Mn1 Ni1 [R-3m], on the lattice of MoNi / DFT-LDA / net magnetization 1.76 μB per atom
Al4 Co1 [I4/mmm] / PET-OMat-S (machine-learned potential) / cell volume per atom 14.5 A^3/atom
CoB [Cmcm], +1.2% uniaxial strain along [100] / DFT (PBE) / DOS at the Fermi level 0.357 states/eV per atom / ⟨v_F⟩ 3.115 10⁵ m/s / E(ε) − E(0) 0.905 meV atom⁻¹ / applied uniaxial stress (σ > 0 for tension) 3.178 GPa
tetragonal AgInS2 / SevenNet-0 (machine-learned potential) / cell volume per atom 25.4 A^3/atom; vs observed: volume = 24.16 Å³/atom (diffraction)
C1 Hf1 W1 [P3m1] / DFT (PBEsol) / elastic tensor component C13 140.9 GPa / elastic tensor component C33 470.3 GPa / elastic tensor component C44 103.4 GPa / Poisson's ratio ν_H in the Hill approximation 0.300 / longitudinal sound speed in the polycrystalline material 5.164 km/s / polycrystalline transverse sound velocity 2.762 km/s
CeP [Fm-3m] / DFT (PBE) (remark: doubtful) / density of states within about 0.2 eV of the Fermi energy 2.004 states/eV per atom / spin polarisation near the Fermi level 50.32 %
Hf1 Nb2 O8 V1 [Cmmm], +1.6% uniaxial strain along [001] / DFT (PBEsol) / longest O–X distance (X = first-shell neighbor) 2.075 Å / ⟨ε_⊥⟩ -0.520 %
In1 Te1, freestanding sheet, on the lattice of InSe / PBEsol+D3(BJ) / E_vac − E_VBM 4.66 eV
α-HFeO2, no spin / DFT (PBE) (remark: doubtful) / E − E_FM (reference started ferromagnetic) -109.9 meV per Fe atom
ζ-Mn2N [Pbcn], +2.4% uniaxial strain along [001] / DFT-LDA / density of states within about 0.4 eV of the Fermi energy 1.047 states/eV per atom / spin polarisation near the Fermi level 7.93 % / largest local spin magnetic moment μ_spin 1.687 μ_B; vs observed: unstrained Mn2N (orthorhombic, Pbcn): ordered moment = 1.6 μB (for Mn, 120 K)
Al2 Ga1 In1 Sb4 [P1], P1 order with 58% unlike pairs / DFT-LDA (remark: doubtful: it includes the strain energy of another functional's geometry) / relative energy vs. the Cm ordering with 46% heteroatomic pairs -0.152 meV atom⁻¹
Au1 Ga1 Sc1 [P6_3mc], -0.8% biaxial strain in the (0001) plane / DFT (PBEsol) / computed energy gap 0.00 eV
S1 Se1 W1, freestanding sheet, +1.6% biaxial strain in its plane / GFN1-xTB (tight binding) / E(ε) − E(0) 6.179 meV atom⁻¹ / mean normal membrane stress (tension positive) 1.965 N/m
B1 Ga1 N3 Sc1 [P-3m1], on the lattice of ScAlBN3 / r2SCAN meta-GGA / ⟨d_NN⟩ 1.742 Å / average nearest-neighbor distance at the 5-coordinate Ga site 2.015 Å
Se1 Te1 Zn2 [P3m1] / r²SCAN+rVV10 / elastic tensor component C13 32.79 GPa / elastic tensor component C33 116.4 GPa / elastic tensor component C44 21.62 GPa / Poisson's ratio ν_H in the Hill approximation 0.304 / longitudinal sound speed in the polycrystalline material 4.105 km/s / polycrystalline transverse sound velocity 2.180 km/s
Fe1 Pt5 [P-3m1] / DFT (PBE) / enthalpy of formation -0.08 eV/atom
B2 Fe4 Mn1 P1 [I4/mcm], -3% biaxial strain in the (100) plane / DFT-LDA / density of states within about 0.4 eV of the Fermi energy 1.104 states/eV per atom / spin polarisation near the Fermi level -10.66 % / largest local spin magnetic moment μ_spin 1.473 μ_B
Mo2 Ni1 [Fm-3m] / DFT (PBEsol) / density of states within about 0.2 eV of the Fermi energy 1.276 states/eV per atom
Al5 B1 N8 Y2 [P3m1] / vdW-DF-C09 / harmonic mean of the directional hole effective masses 0.886 m₀
In2AlGaO6 [R3], -3% biaxial strain in the (0001) plane, other dimensions held / PBE0@PBE / computed min. direct gap 4.672 eV
Ge4 Si1 Sn3 [Cm], -0.5% biaxial strain in the (001) plane / DFT (PBE) / E(ε) − E(0) 0.498 meV atom⁻¹ / average in-plane stress (σ_xx + σ_yy)/2 (tensile > 0) -0.495 GPa
Co1 Mo1 S2 Se2, freestanding sheet, -1.5% uniaxial strain in its plane, at right angles to a shortest lattice vector / DFT (PBE) / density of states within about 0.2 eV of the Fermi energy 0.557 states/eV per atom / spin polarisation near the Fermi level 61.64 % / largest local spin magnetic moment μ_spin 0.750 μ_B / E(ε) − E(0) 1.426 meV atom⁻¹ / σ_2D (uniaxial, tensile positive) -0.891 N/m
Ni7 Pt1 Si8 [Cm], +3% uniaxial strain along [010] / MACE-MPA-0 (machine-learned potential) / cell volume per atom 12.6 A^3/atom
La11CrNi3Ge6 [Cm] / DFT (PBE) / enthalpy of formation -0.61 eV/atom